DFT results

[r2SCAN shifted to the HSE06 gap] tetragonal GdNaF4 (I4_1/amd, No. 141): energy at which direct absorption first reaches 1 per micrometre = 9.22 eV, calculated absorption threshold measured from the band-gap energy = 0.20 eV, energy at which direct absorption first reaches 10 per micrometre = 9.45 eV, α_direct at λ = 589 nm = 0.00 per μm, ideal solar cell efficiency for a 0.5 μm thick absorber with direct absorption only = 0.0 %
[r2SCAN shifted to the HSE06 gap] monoclinic TlNa2K3F6 (C2/m, No. 12): long-wavelength limit of the optical refractive index n_∞ = 1.54, electronic part of the relative permittivity (ε_el) = 2.37, n(589 nm) = 1.56, birefringence in the long-wavelength limit = 0.028, optical birefringence at 589 nm = 0.038, Abbe value = 33
[r2SCAN+rVV10] rhombohedral NH7F4 (R3c, No. 161): V/N = 8.1 Å³ per atom; vs observed: volume = 8.76 Å³/atom (diffraction)
[r2SCAN shifted to the HSE06 gap] orthorhombic SrB4Se7 (Pmn2_1, No. 31): long-wavelength limit of the optical refractive index n_∞ = 2.60, electronic part of the relative permittivity (ε_el) = 6.75, n(589 nm) = 2.74, birefringence in the long-wavelength limit = 0.044, optical birefringence at 589 nm = 0.057, Abbe value = 15
[DFT (r2SCAN)] Ta3V3C (Fd-3m): imaginary part of the interband dielectric function at 3 eV = 18, imaginary part of the interband dielectric function at 5 eV = 12
[r2SCAN+rVV10] triclinic C18H20Cl6N2O2Pt (P-1, No. 2): elastic modulus c44 = 8.2 GPa, elastic modulus c55 = 4.9 GPa, elastic modulus c66 = 4.0 GPa, elastic modulus c14 = -2.4 GPa, elastic modulus c15 = -0.3 GPa, elastic modulus c16 = 0.7 GPa
[r2SCAN+rVV10 shifted to the HSE06 gap] triclinic RhKH2Cl8 (P-1, No. 2): refractive index n at 34° from [100] (λ = 589 nm) = 0.56, refractive index (589 nm, 40° from c) = 1.31, index of refraction at 51° to the b-axis for a wavelength of 589 nm = 1.61
[DFT (r2SCAN)] cubic Ga4Ni4Y3 (I-43m, No. 217): 4d orbital population per Y atom (occupied states) = 2.1, Y 4d-band center vs. E_F (occupied states) = -2.38 eV, 3d orbital population per Ni atom (occupied states) = 8.8, Ni 3d-band center vs. E_F (occupied states) = -2.12 eV, 4s orbital population per Ga atom (occupied states) = 1.2, Ga 4s-band center vs. E_F (occupied states) = -6.78 eV
[DFT (r2SCAN)] PrPdGa (Pnma): ⟨q_Bader⟩(Pr) = 1.45 e, ⟨q_Bader⟩(Pd) = -1.20 e, ⟨q_Bader⟩(Ga) = -0.25 e
[hybrid DFT (HSE06)] monoclinic Ti6Sr2O11N2 (Cm, No. 8): calculated minimum direct band gap = 3.09 eV, calculated E_gap with SO coupling = 3.09 eV
[r2SCAN+rVV10] triclinic C12H7Br3O (P-1, No. 2): ⟨q_Bader⟩(C) = 0.07 e, ⟨q_Bader⟩(H) = 0.08 e, ⟨q_Bader⟩(O) = -1.19 e, ⟨q_Bader⟩(Br) = -0.05 e
[r2SCAN+U] monoclinic CuBi2CaBa2F14 (C2/c, No. 15): barium electric field gradient (V_zz) = -8.18 ×10²¹ V/m², asymmetry parameter η of the Ba EFG tensor = 0.18, magnitude of C_Q(Ba) = 46.7 MHz, highest zero-field quadrupole resonance frequency of the Ba nuclei = 23.5 MHz, calcium electric field gradient (V_zz) = -2.62 ×10²¹ V/m², asymmetry parameter η of the Ca EFG tensor = 0.36
[r2SCAN+rVV10] cubic GdNaCs2At6 (Fm-3m, No. 225): density-of-states mass of conduction electrons = 25 m_0, effective conduction band density of states (300 K) = 3.2e+21 cm^-3, splitting between the lowest CB and the next like-spin CB = 0.04 eV, opposite-spin CB edge relative to the overall CB minimum = 0.70 eV, effective mass (holes) = 1.1 m_0, hole density-of-states effective mass = 4.1 m_0
[DFT (r2SCAN)] trigonal Cu2IrSc3 (P-3m1, No. 164): K_0 = 119 GPa
[r2SCAN+rVV10] orthorhombic Pd2Ba6Ge (Fmmm, No. 69): modulus of rigidity = 8.6 GPa, elastic modulus = 22.3 GPa, Poisson's ratio = 0.29, calculated density = 5.05 g cm⁻³, bulk modulus B = 17.1 GPa, Ranganathan–Ostoja-Starzewski anisotropy index = 1.7
[DFT (r2SCAN)] hexagonal VNbP (P-62m, No. 189): niobium electric field gradient (V_zz) = 5.10 ×10²¹ V/m², asymmetry parameter η of the Nb EFG tensor = 0.49, magnitude of C_Q(Nb) = 39.5 MHz, highest zero-field quadrupole resonance frequency of the Nb nuclei = 6.46 MHz, vanadium electric field gradient (V_zz) = 1.31 ×10²¹ V/m², asymmetry parameter η of the V EFG tensor = 0.92
[r2SCAN+rVV10] trigonal N2H8ReF6 (P-3m1, No. 164): density-of-states mass of conduction electrons = 24 m_0, effective conduction band density of states (300 K) = 3e+21 cm^-3, splitting between the lowest CB and the next like-spin CB = 0.00 eV, effective mass (holes) = 30 m_0, hole density-of-states effective mass = 25 m_0, VB effective density of states at 300 K = 3.2e+21 cm^-3
[hybrid DFT (HSE06)] trigonal SrGeWO6 (P312, No. 149): calculated minimum direct band gap = 4.15 eV, calculated E_gap with SO coupling = 4.02 eV, calculated lowest direct energy gap with spin–orbit effects = 4.10 eV
[DFT (r2SCAN)] monoclinic ordered Hf0.5Ti0.5Ni (P2_1/m, No. 11): d_NN(Ti–Ni) = 2.48 Å, d_NN(Hf–Ni) = 2.66 Å
[DFT (r2SCAN)] hexagonal CuIrRhMg3Y3 (P-6, No. 174): worst-axis resistivity scaling figure of merit ρ_0 × λ = 31.2 ×10⁻¹⁶ Ω m²
[r2SCAN+U shifted to the HSE06 gap] orthorhombic MoYO3 (Pnma, No. 62): energy at which direct absorption first reaches 1 per micrometre = 3.16 eV, calculated absorption threshold measured from the band-gap energy = 0.30 eV, energy at which direct absorption first reaches 10 per micrometre = 3.50 eV, α_direct at λ = 589 nm = 0.00 per μm, ideal solar cell efficiency for a 0.5 μm thick absorber with direct absorption only = 3.6 %
[DFT (r2SCAN)] Hf2MnCo5B2 (P4/mbm): d(log moment)/d(log volume) = 1.22, bulk modulus B = 214 GPa
[r2SCAN+rVV10] orthorhombic Bi3PdBa (Pmn2_1, No. 31): V/N = 30.7 Å³ per atom
[DFT (r2SCAN)] orthorhombic Pd5RhCa6 (Cmmm, No. 65): worst-axis resistivity scaling figure of merit ρ_0 × λ = 25.1 ×10⁻¹⁶ Ω m²
[DFT (r2SCAN)] tetragonal CuNi4Y2Sb3 (P-4m2, No. 115): density of states at the Fermi level with spin-orbit coupling = 0.52 per eV per atom
[r2SCAN+rVV10] tetragonal BiSrSb2 (P4/mmm, No. 123): strontium electric field gradient (V_zz) = -1.59 ×10²¹ V/m², asymmetry parameter η of the Sr EFG tensor = 0.00, magnitude of C_Q(Sr) = 11.7 MHz, highest zero-field quadrupole resonance frequency of the Sr nuclei = 1.95 MHz, bismuth electric field gradient (V_zz) = 39.6 ×10²¹ V/m², asymmetry parameter η of the Bi EFG tensor = 0.00
[DFT (r2SCAN)] trigonal Al3Pt2 (P-3m1, No. 164): modulus of rigidity = 85.2 GPa, elastic modulus = 219 GPa, Poisson's ratio = 0.28, calculated density = 9.82 g cm⁻³, bulk modulus B = 169 GPa, Ranganathan–Ostoja-Starzewski anisotropy index = 0.10; vs observed: Al3Pt2 (phase not stated): density = 9.862 g/cm³ (phase stable below 1794 K, X-ray)
[DFT (r2SCAN)] La2YGe2 (P4/mbm): lanthanum electric field gradient (V_zz) = -15.5 ×10²¹ V/m², asymmetry parameter η of the La EFG tensor = 0.87, magnitude of C_Q(La) = 77.4 MHz, highest zero-field quadrupole resonance frequency of the La nuclei = 15.2 MHz, yttrium electric field gradient (V_zz) = 10.9 ×10²¹ V/m², asymmetry parameter η of the Y EFG tensor = 0.00
[DFT (r2SCAN)] Ta4Mn2N (Fd-3m): density of states at the Fermi level with spin-orbit coupling = 0.58 per eV per atom, cohesive energy E_c including the spin-orbit interaction = 6.41 eV atom⁻¹
[r2SCAN+rVV10] monoclinic CePbCs2Se4 (P2/m, No. 10): 5p orbital population per Cs atom (occupied states) = 6.0, Cs 5p-band center vs. VBM (occupied states) = -8.52 eV, 6s orbital population per Pb atom (occupied states) = 1.9, Pb 6s-band center vs. VBM (occupied states) = -6.65 eV, 6p orbital population per Pb atom (occupied states) = 1.6, 5d orbital population per Ce atom (occupied states) = 2.1
[r2SCAN+rVV10] C7H7NO3 (P-1): formation energy from the elements = -0.19 eV atom⁻¹
[r2SCAN+U] monoclinic V2SbP3O12 (C2/c, No. 15): magnitude of m_s(V) with SOC = 1.51 μB